First-principles data

formula & space group & system & functional & remark & result & lab value \\
\hline
Y₄CoTe₃ & Cmmm & - & r²SCAN & - & density of states within about 0.2 eV of the Fermi level 0.453 states/eV per atom & - \\
LaHfNO2 & Pmma & at 2.5 GPa & PBEsol & - & mean electron effective mass 0.51 electron masses & - \\
ordered Mo₁.₅W₁.₅Si & R32 & biaxially strained by -1% in the (0001) plane & HSEsol+SOC & - & energy relative to the unstrained cell 4.641 meV/atom; mean in-plane stress, positive in tension -5.275 GPa & - \\
ScPt5Sb & P4/mmm & - & SCAN+rVV10 & - & density of states within about 0.2 eV of the Fermi level 0.187 states/eV per atom & - \\
Au & Fm-3m & -1.2% uniaxial strain along [110] & r2SCAN+D3(BJ) & - & volume 17.2 Å³ per atom & unstrained Au (Fm-3m): volume 16.96 Å³/atom (diffraction) \\
Al & Pa-3 & - & WC & - & reflectance at 589 nm 94.46 %; refractive index at 589 nm 0.753; extinction coefficient at 589 nm 7.159; refractive index at 193 nm 0.086; extinction coefficient at 193 nm 2.160 & Al (Fm-3m): refractive index 1.018 (at 563.5 nm) \\
BaBiCuTe₃ & Cmcm & same cell size and shape as BaYCuTe₃ & r²SCAN & - & median energy of the optical transitions 3.192 eV & - \\
thortveitite-type In₂Si₂O₇ & - & +2% [001] uniaxial strain & MACE-MPA-0 (machine-learned potential) & - & volume 12.5 Å³ per atom & unstrained In2Si2O7 (C2/m): volume 11.89 Å³/atom (300 K, diffraction) \\
C₁₂H₁₄Ru & P2₁2₁2₁ & under 3 GPa & rVV10 & without LO-TO splitting & highest zone-center phonon frequency 3150 cm⁻¹ & - \\
cubic double perovskite Sr₂AlNbO₆ & - & - & LAK & doubtful & hole mass (harmonic mean over directions) 1.179 m_e & - \\
KScSiSe₂S₂ & P2₁ & - & HSE06 & - & mean distance from the Sc site to its 7 nearest neighbours 2.774 Å & - \\
CuWO3F2 & P21/m & at 8 GPa & PBEsol & - & volume 11.6 Å³ per atom & - \\
CaSc₂In₄ & I4/mmm & - & PET-OMat-S (machine-learned potential) & - & shear modulus (Hill average) 29.90 GPa; Young's modulus (Hill average) 75.18 GPa; elastic constant C11 86.65 GPa; elastic constant C12 42.00 GPa; elastic constant C13 32.23 GPa; elastic constant C33 80.29 GPa & - \\
NiTiO3 & R32 & - & r²SCAN & not the ground state & volume 10.0 Å³ per atom & NiTiO3 (R-3): volume 10.11 Å³/atom (diffraction) \\
CuGaSnSe₄ & I4̄ & - & MACE-MPA-0 (machine-learned potential) & - & volume 25.9 Å³ per atom & - \\
BaCu₃O₄ & Cmmm & -2.25% [100] uniaxial strain & PBEsol & doubtful & net magnetic moment 0.05 μB per atom & - \\
khatyrkite (Al₂Cu) & - & biaxially strained by -2.4% in the (100) plane & EAM (force field) & - & energy relative to the unstrained cell 12.80 meV/atom; mean in-plane stress, positive in tension -5.804 GPa & - \\
ordered Sn₀.₂Ge₀.₈S₀.₆Te₀.₄ & R3m & biaxially strained by +0.8% in the (0001) plane & LDA & doubtful: it relaxed to a cell whose proportions differ from the given one's by over 8% & mean electron effective mass 0.11 electron masses & - \\
W3Si2 & P4/mbm & - & HSE06 & - & volume 14.2 Å³ per atom & - \\
CeIrAl₄Ge₂ & P4/mmm & - & r²SCAN & doubtful: the average over energy may be far from the value at the Fermi level itself, and can even change the other way & density of states within about 0.2 eV of the Fermi level 0.704 states/eV per atom & - \\
WRuCu & I4mm & same cell size and shape as NbRuCu & r²SCAN & - & mean distance to the nearest neighbour 2.666 Å; mean distance from the W site to its 10 nearest neighbours 2.692 Å & - \\
TiRh₇ & Fm3̄m & biaxially strained by +1% in the (110) plane & r²SCAN & - & energy relative to the unstrained cell 4.794 meV/atom; mean in-plane stress, positive in tension 5.413 GPa & - \\
CAuClSe & Cmcm & -1% biaxial strain in the (010) plane & HSE06+D3 & - & volume 29.0 Å³ per atom & - \\
Sr2ZrPt3Sb4 & P-4m2 & +1.2% biaxial strain in the (001) plane & CHGNet 0.3.0 (machine-learned potential) & doubtful: it relaxed to a cell whose proportions differ from the given one's by over 8% & volume 24.6 Å³ per atom & - \\